Simulation summary

Compound & Symmetry & Case & Functional & V/N [Å³ per atom] & expt. \\
\hline
Sn5Si9 & R3m & - & GFN1-xTB (tight binding) & 25.5 & - \\
Sn$_6$Os$_4$Gd & I-42m & - & PBE+U & 21.9 & - \\
ordered CdSe$_{0.5}$Te$_{0.5}$ & P3m1 & - & bond-order (force field) & 30.7 & - \\
NbTaCN & Cm & uniaxially strained by -1.2% along [100] & optB88-vdW & 11.2 & - \\
PtCo$_2$Si$_6$ & Immm & -2.25% equibiaxial strain in (100) & PET-OMat-S (machine-learned potential) & 13.6 & - \\
TiGeO$_4$ & Pmn2$_1$ & - & rigid-ion Morse (force field) & 9.9 & - \\
ordered Mg$_{0.5}$Zn$_{0.5}$O & R-3m & -0.8% equibiaxial strain in (0001) & revPBE & 10.0 & - \\
InAlAsBi & P3m1 & - & PET-MAD-S 1.6 (machine-learned potential) & 30.3 & - \\
Sn$_2$SiGeO$_8$ & Pmmm & -1% equibiaxial strain in (001) & PET-OMat-S+D3(BJ) (machine-learned potential) & 10.5 & - \\
NbVO$_4$ & Cmmm & +1% equibiaxial strain in (001) & MACE-MPA-0 (machine-learned potential) & 11.8 & - \\
rock-salt ScSe & - & uniaxially strained by +0.8% along [111] & PBE & 20.6 & unstrained ScSe (Fm-3m): volume 20.09 Å³/atom (diffraction) \\
Co$_9$NbTa$_2$ & P4/mmm & at 10 GPa & PBEsol & 11.2 & - \\
CdZnSSe & R3m & - & LDA & 22.6 & - \\
Sn$_2$PbBaO$_6$ & P4/mmm & - & PBEsol & 13.8 & - \\
cubic perovskite SnCaO$_3$ & Pm-3m & - & PBEsol & 12.9 & volume 12.28 Å³/atom (diffraction) \\
Cu$_2$AgSb & F-43m & at 6 GPa & PBEsol & 15.4 & - \\
TiSSe & P63mc & - & PBE+D3(BJ) & 19.7 & - \\
zinc-blende ZnS & F-43m & -1.2% biaxial strain in the (001) plane & Stillinger-Weber (force field) & 19.6 & unstrained ZnS (F-43m): volume 19.84 Å³/atom (diffraction) \\
VHfN$_2$ & P4/mmm & - & MACE-MPA-0 (machine-learned potential) & 10.5 & - \\
ordered Si$_{0.125}$Ge$_{0.875}$ & P-43m & +1% equibiaxial strain in (110) & MACE-MPA-0 (machine-learned potential) & 23.2 & - \\
TaW$_2$NbSi$_5$ & Cm & - & PBEsol & 14.7 & - \\
NbSi$_3$C$_2$Ge$_2$ & Cm & - & PBE & 14.7 & - \\
AlInZn$_3$O$_6$ & R3m & -1% equibiaxial strain in (0001) & LDA & 11.1 & - \\
Ni$_2$Fe & Cmmm & - & PET-OMat-S (machine-learned potential) & 11.1 & - \\
AlBaSiH & P3m1 & -1% equibiaxial strain in (0001) & revPBE & 21.5 & - \\
ordered Ga$_{0.5}$Al$_{0.5}$Sb & R3m & uniaxially strained by -0.75% along [0001] & PBEsol & 28.8 & - \\
WBi$_2$O$_6$ & Aea2 & - & PBEsol & 13.8 & WBi2O6 (Pca21): volume 13.55 Å³/atom (diffraction) \\
B$_2$NP & Cmm2 & - & GFN1-xTB (tight binding) & 12.7 & - \\
Nb$_3$HfC$_4$ & P-43m & - & PBE & 14.5 & - \\
GaCaGeH & P3m1 & - & r2SCAN & 17.6 & volume 17.90 Å³/atom (diffraction) \\
ThGe$_2$ & I4$_1$/amd & - & PBEsol & 22.2 & - \\
CuIrNi & I4mm & at 3 GPa & PET-OMAD-S (machine-learned potential) & 11.9 & - \\